First-principles data

Q: What does HSE give for L12 Ni$_{3}$Fe (+4.5% biaxial strain in the (111) plane)?
A: The DOS near E$_{F}$ (about ±0.2 eV) is 0.157 states/eV per atom, the degree of spin polarisation around E$_{F}$ is 64.18 %, the maximum local spin moment is 3.594 μ_B, the E$_{strain}$ is 52.19 meV/atom and the ⟨σ$_{∥}$⟩ (tension positive) is 14.72 GPa.
When unstrained Ni3Fe (Pm-3m) is measured, the ordered moment is 2.75 μB (for Fe, neutron diffraction).

Q: What does HSE give for BaCaScTiO6 (F-43m)?
A: The calculated band-gap energy is 0.0 eV.

Task: estimate the HSE result for La$_{3}$In$_{2}$Ga (P-3m1) (+0.8% biaxial strain in the (11-20) plane).
Answer: cell volume per atom 30 Å3/atom

Task: estimate the SCAN+rVV10 result for ordered Al$_{0.5}$In$_{0.5}$S (R-3m) (on the lattice of ScInS2) (remark: doubtful: the gap is so narrow that the bands may be crossed or inverted).
Answer: calculated lowest direct band-gap energy E$_{dir}$ 1.767 eV

Q: What does GGA-PBEsol give for Ca$_{5}$B$_{3}$O$_{9}$F (Cm) (+6.75% shear strain between [100] and [010])?
A: The average electron effective mass is 0.56 m_e.

Task: estimate the SevenNet-l3i5 (machine-learned potential) result for Cu$_{2}$CdGeTe$_{4}$ (I-4) (-1.5% biaxial strain in the (001) plane).
Answer: E$_{strain}$ 1.900 meV/atom and ⟨σ$_{∥}$⟩ (tension positive) -0.691 GPa

Task: estimate the HSE06+D3 result for ZrICl (P1) (Cm order).
Answer: cell volume per atom 29 Å3/atom

Task: estimate the r²SCAN result for ZrCrSb (Pnma) (+0.8% uniaxial strain along [010]).
Answer: magnetic moment 0.0 μ_B/atom